With DFT-HSE06, we obtain for NaCdCl3 (R-3) (keeping the NaCdBr3 lattice) an electron band mass of 0.42 m_0.

Calculations on Cd5Zn2S6Se (R3m) (-1% uniaxial strain along [0001]) with Stillinger-Weber (force field) yield an average volume per atom of 23.6 A^3/atom.

With optB88-vdW, we obtain for Re2WS4Te2 (P3m1) a computed energy gap of 0.00 eV.

With DFT-PBEsol, we obtain for FeRu5Sn6 (C2/m) a polycrystalline longitudinal sound velocity of 5.033 km s⁻¹, a polycrystalline transverse sound velocity of 2.603 km s⁻¹ and a θ_D from elastic constants of 324.7 K.

With DFT (LDA), we obtain for TlHBr2 (I4/mcm) (remark: doubtful: it includes the strain energy of another functional's geometry) an enthalpy of formation of -0.73 eV/atom.

Calculations on a 2D slab of molybdenum ditelluride (+3.2% equibiaxial in-plane strain) with DFT (LDA) (remark: doubtful) yield a work function Φ of 5.02 eV.

With vdW-DF-cx, we obtain for MgAl2PbO6 (P-3m1) (remark: doubtful: it includes the strain energy of another functional's geometry) an enthalpy of formation of -2.31 eV/atom.

With PET-OMat-S (machine-learned potential), we obtain for AgCu3Al6 (P3m1) an average volume per atom of 15.7 A^3/atom.

With r²SCAN+D3(BJ), we obtain for Ne (Im-3m) (remark: doubtful: two programs disagree under rVV10) an average volume per atom of 17.7 A^3/atom.

With DFT-r2SCAN, we obtain for HfW3C2N2 (R-3m) a minimum optical phonon frequency ω_min at the Γ point (imaginary modes negative) of -40.41 cm⁻¹.

Calculations on MgCo2 (Fd-3m) with MACE-MPA-0 (machine-learned potential) yield a minimum optical phonon frequency ω_min at the Γ point (imaginary modes negative) of 118.6 cm⁻¹.

With DFT-PBEsol, we obtain for VCoSi (Pnma) (under biaxial strain of +2% in the (010) plane) an average volume per atom of 11.9 A^3/atom. Measurements on unstrained VCoSi (Pnma) find a volume of 12.23 Å³/atom (293 K, diffraction).

Calculations on Nb5C4N (R-3m) (at p = 10 GPa) with AM05 yield a density of states within about 0.2 eV of the Fermi energy of 0.372 states/eV per atom.

Calculations on LaZnGe (P63/mmc) (keeping the CaZnGe lattice) with DFT-PBEsol yield a C33 of 98.82 GPa, a C44 of 71.10 GPa, a Poisson's ratio (Voigt–Reuss–Hill average) of 0.265, a polycrystalline longitudinal sound velocity of 4.826 km s⁻¹, a polycrystalline transverse sound velocity of 2.729 km s⁻¹ and a θ_D from elastic constants of 327.7 K.

Calculations on In4N3P (Cm) with HSE12s yield a computed energy gap of 0.24 eV.

Calculations on LiZrPtIn (P4/nmm) with DFT-PBEsol yield a bulk modulus K of 101 GPa.

Calculations on CaIn (Pm-3m) with SevenNet-0 (machine-learned potential) yield a bulk modulus K of 35 GPa.

Calculations on CdHg3Se4 (R3m) with DFT-PBEsol yield an isotropic shear modulus μ (Hill approximation) of 14.49 GPa, a polycrystalline Young's modulus (Hill) of 39.74 GPa, a C11 of 76.55 GPa, a C12 of 42.05 GPa, a C13 of 36.79 GPa and a C33 of 80.50 GPa.

With r²SCAN+D3(BJ), we obtain for C4Cl6 (C2/m) an electron band mass of 1.73 m_0.

With SevenNet-l3i5 (machine-learned potential), we obtain for Sc5Co4Ga (P4/mmm) an average volume per atom of 16.1 A^3/atom.

With MACE-MPA-0 (machine-learned potential), we obtain for Sc3Te2S2 (C2/m) a bulk modulus K of 50 GPa.

With DFT-PBEsol, we obtain for MnHfF6 (Fm-3m) (AFM ↑↑↓↓) a maximum spin magnetic moment on a single atom of 4.579 μB and an energy difference ΔE with respect to the FM-initialised solution of -0.837 meV per Mn atom.

Calculations on Fr2TeCl6 (Fm-3m) (under biaxial strain of +1.6% in the (110) plane) with CAM-B3LYP yield a computed lowest direct bandgap of 6.338 eV and a median ħω of optical transitions of 12.21 eV.

With MACE-MPA-0 (machine-learned potential), we obtain for CdGa7 (Fm-3m) an isotropic shear modulus μ (Hill approximation) of 2.09 GPa, a polycrystalline Young's modulus (Hill) of 6.17 GPa, a C11 of 46.55 GPa, a C12 of 44.78 GPa, a C44 of 3.66 GPa and a Poisson's ratio (Voigt–Reuss–Hill average) of 0.477.